## Ga2Al5As5Sb2 (R3m)
PET-OMAD-S (machine-learned potential) results
lowest optical-branch frequency at the BZ center (negative for an imaginary mode): 31.52 cm-1

## InCuO (P4_322), P = 1.5 GPa
r2SCAN results
a-axis lattice constant: 4.757 Å
unit-cell parameter c: 9.358 Å
D_calc: 6.097 g cm⁻³
average distance from each atom to its closest neighbor: 1.988 Å
distance from copper to the closest atom in its first coordination shell: 1.818 Å
longest Cu bond length in the first coordination shell: 1.818 Å

## ZrWMo2N4 (P2/m), +3% strain along the [010] axis, no transverse cell relaxation
LAK results
calculated electronic band gap: 0.00 eV

## cubic BaSnO3
PBEsol results
G_H: 96.82 GPa
Young's modulus E in the Hill approximation: 239.0 GPa
ν (Hill average): 0.234
polycrystalline longitudinal sound velocity: 6.249 km s⁻¹
v_t (polycrystal): 3.682 km s⁻¹
experiment: shear modulus = 99.9 GPa (cubic, ceramic), Young's modulus = 244 GPa (cubic, ceramic), Poisson's ratio = 0.22 (cubic, ceramic), longitudinal speed of sound = 6373 m/s (cubic, ceramic, about 95% dense, ultrasonic pulse-echo), transverse speed of sound = 3814 m/s (cubic, ceramic, about 95% dense, ultrasonic pulse-echo)

## In4NP2As (R3m)
PBE results
a-axis lattice constant: 4.091 Å
unit-cell parameter c: 40.43 Å
D_calc: 5.186 g cm⁻³
average distance from each atom to its closest neighbor: 2.447 Å

## ordered GaTe0.25Se0.25S0.5 (Pm)
PET-OMat-S (machine-learned potential) results
remark: without LO-TO splitting
highest Γ-point phonon frequency: 341 cm-1

## CuAl (Pm-3m)
PBEsol results
V/N: 12.9 Å³ per atom
experiment: CuAl (C2/m): volume = 14.03 Å³/atom (diffraction)

## ordered In0.5Ga0.5AlO3 (Cm), +3% (100) biaxial strain
PBE+D3(BJ) results
electron effective mass: 0.29 m0

## SnGe3S4 (Pm), on the lattice of SnGe3Se4
rev-vdW-DF2 results
remark: doubtful
directionally averaged hole effective mass (harmonic mean): 0.752 m0

## TmFeO3 (Cc)
PBE+U results
remark: 4f levels left out
calculated gap between occupied and unoccupied bands at the sampled k-points (may overestimate the band gap, reported as 0 below 0.1 eV): 1.77 eV

## In6N5P (Cm)
GFN1-xTB (tight binding) results
V/N: 18.8 Å³ per atom

## ordered Ga1.5Al0.5O3 (Cm)
PBE results
remark: doubtful: it includes the strain energy of another functional's geometry
formation energy from the elements: -2.05 eV atom⁻¹

## ordered MgSn0.25Ge0.25Si0.5N2 (P1), ε_[001] = +2%, uniaxial
r2SCAN results
electron effective mass: 0.30 m0

## TiSi (Cmmm), +1% uniaxial strain along [100]
rSCAN results
density of electronic states g(E) within roughly 0.2 eV on either side of the Fermi level: 0.513 states/eV per atom

## Ge2AsP, sheet, +3% biaxial strain in its plane
PBE results
calculated direct band gap: 1.315 eV

## HfGeO4 (P4/mmm)
MACE-MPA-0 (machine-learned potential) results
lowest optical-branch frequency at the BZ center (negative for an imaginary mode): -318.5 cm-1

## HfNbO4 (R-3m), ε_[0001] = +3.6%, uniaxial
PBE results
V/N: 10.8 Å³ per atom

## TiSnGe2O8 (Cmmm), fixed HfSnGe2O8 cell
PBEsol results
lowest optical-branch frequency at the BZ center (negative for an imaginary mode): 120.1 cm-1
average electronic part of the relative permittivity: 5.494
isotropically averaged refractive index n(λ → ∞): 2.344

## ordered In0.5Al0.5Sb (P-4m2)
revPBE results
elastic-constant Debye temperature T_D: 229.2 K

## TaS2, sheet
r2SCAN results
density of electronic states g(E) within roughly 0.2 eV on either side of the Fermi level: 0.732 states/eV per atom

## YInAlN3 (Imm2)
PBEsol results
D_calc: 6.374 g cm⁻³
average distance from each atom to its closest neighbor: 2.174 Å
a-axis lattice constant: 3.187 Å
b: 4.668 Å
unit-cell parameter c: 9.553 Å
mean distance between the yttrium site and the 6 closest atoms: 2.342 Å

## ordered Si0.1Ge0.9 (Imm2)
HSEsol results
remark: doubtful: the step to a band edge, which was taken from another method's bands, may not hold here
calculated direct band gap: 0.966 eV

## ordered Cs0.5Na0.5F (R-3m)
r2SCAN results
remark: doubtful
directionally averaged hole effective mass (harmonic mean): 2.408 m0

## NaLaZr2O6 (Imm2), +1.2% (001) biaxial strain
SevenNet-0 (machine-learned potential) results
energy relative to the unstrained structure: 2.750 meV/atom
avg. in-plane stress (+ = tension): 2.596 GPa